DFT results

RuCoB2 (No. 11) was studied in MACE-MPA-0 (machine-learned potential), where its shear modulus (VRH average) equals 78.69 GPa and its Young's modulus (Voigt–Reuss–Hill average) equals 218.3 GPa.
ordered AlP0.5As0.5 (No. 156) was studied in HSE03, where its calculated minimum direct energy gap equals 2.444 eV.
AlNbO4 (No. 115) was studied in MACE-MPA-0+D3(BJ) (machine-learned potential) (remark: without LO-TO splitting), where its highest phonon wavenumber at q = 0 (without LO–TO splitting) equals 707 1/cm.
MnSnO3 (No. 161) (+2% biaxial strain in the (0001) plane) was studied in DFT (PBEsol), where its lattice constant a equals 5.470 Å, its c-axis length equals 13.77 Å, its density equals 6.188 g/cm³, its average nearest-neighbor distance ⟨dNN⟩ equals 2.077 Å, its shortest Sn–neighbor distance in the first coordination shell equals 2.075 Å and its longest Sn–neighbour distance in the first coordination sphere equals 2.144 Å.
Within DFT (PBE), VMoS2Te2 (No. 187) is found to have a density of electronic states g(E) within roughly 0.2 eV on either side of the Fermi level of 0.615 states/eV per atom, a DOS spin polarization near EF of -38.32 % and a largest on-site spin moment of 0.625 Bohr magnetons.
Within DFT (PBEsol), CuCrS2 (R-3m) is found to have a formation energy per atom of -0.47 eV/atom.
Within B3LYP, Sc2InBN4 (No. 156) is found to have a calculated minimum direct energy gap of 2.337 eV.
Within CHGNet 0.3.0 (machine-learned potential), LaBi2FeO6 (No. 146) (at 20 GPa) is found to have a cell volume per atom of 12.9 Å³/atom.
Sc2Al3BN6 (Cm) was studied in DFT (PBE), where its formation energy per atom equals -1.16 eV/atom.
Within GFN1-xTB (tight binding), ordered Sn0.2Si0.8C (No. 156) (at 6 GPa) is found to have a cell volume per atom of 11.3 Å³/atom.
Within DFT (PBEsol), Ag2CuO3 (No. 15) is found to have a lattice constant a of 11.51 Å, a unit-cell edge length b of 4.556 Å, a c-axis length of 6.740 Å, a density of 6.966 g/cm³, an average nearest-neighbor distance ⟨dNN⟩ of 1.974 Å and a conventional unit cell angle β of 118.0 °.
Within optB88-vdW, VSiC2 (No. 156) (remark: doubtful: it includes the strain energy of another functional's geometry) is found to have a formation energy per atom of -0.07 eV/atom.
Within MACE-MPA-0 (machine-learned potential), NaBaSnBiO6 (F-43m) is found to have a cell volume per atom of 14.8 Å³/atom.
Within PET-OMat-S (machine-learned potential), ZrCoH2 (No. 65) (remark: without LO-TO splitting) is found to have a highest phonon wavenumber at q = 0 (without LO–TO splitting) of 1380 1/cm.
A 2D form of CrOBr (-1.5% biaxial strain in its plane) was studied in DFT (PBEsol), where its net magnetic moment μ equals 1.00 Bohr magnetons per atom.
B2 RuGa was studied in revTPSS, where its cell volume per atom equals 13.3 Å³/atom. In experiments on it, the volume is 13.64 Å³/atom (diffraction).